compound; symmetry; theory; electrical resistivity at 300 K [μΩ cm]; measured
low-temperature Ir₂LaSi₂; -; DFT-PBEsol; 21.9; -
Ga₂Zr; Cmmm; DFT-r2SCAN; 20.5; -
Ru₃YB₂; P6/mmm; DFT-r2SCAN; 37.3; -
AuBaLiSbAs; P4/nmm; DFT-PBEsol; 31.8; -
InOsSc₂; P4/mmm; DFT-r2SCAN; 14.4; -
phi-In₂Ag; -; DFT-r2SCAN; 13.2; -
TiWAl6; P4/mmm; DFT-r2SCAN; 38.5; -
D019 SnMg₃; -; DFT-PBEsol; 15.7; -
Os₂ThSi₂; I4/mmm; DFT-r2SCAN; 22.5; -
ordered Li₂Ba₀.₅Ca₀.₅Pt₂; P4/mmm; DFT-r2SCAN; 11.9; -
ZnLi₂Si; P6₃/mmc; DFT-r2SCAN; 21.6; resistivity = 118 μΩ cm (300 K)
BaPdPb3; I4mm; DFT-r2SCAN; 28.8; -
AuOsLu₂; Fm-3m; DFT-r2SCAN; 7.7; -
CaPtGe; P213; DFT-PBEsol; 39.4; -
Ir₂LaSi₂N; I4/mmm; DFT-PBEsol; 32.4; -
Hf₂CP; P6₃/mmc; DFT-PBEsol; 26.1; -